* Ga$_{6}$SnTe$_{10}$ [#5]: r²SCAN+rVV10 shear modulus of elasticity 16 GPa, E-modulus 39 GPa [measured: Ga6SnTe10 (P3121): Young's modulus = 36.7 GPa (polycrystal, 97% dense, 298 K, ultrasonic)]
* Mg3ZnTe4 [I-42m]: G₀W₀@r²SCAN computed fundamental band gap from G₀W₀ 3.68 eV
* Mo$_{3}$Ir$_{5}$(102) [#38]: r2SCAN meta-GGA surface energy 3.25 J m-2
* Hf4GaN2 [Cmcm], dilute Ge solute: r2SCAN meta-GGA solution energy of Ge on the N site 1.08 eV, solution energy of Ge on the N site at saturation 2.36 eV, relaxation volume of Ge on the N site 18.7 Å³